tetragonal perovskite SRO in No. 140, under 3 GPa by PBEsol -> volume 11.7 Å³/atom [expt.: SrRuO3 (Pnma) at ambient pressure: volume 12.08 Å³/atom (diffraction)]
monoclinic AuCuO$_4$Sr$_2$ in No. 12 by r²SCAN -> volume 15.1 Å³/atom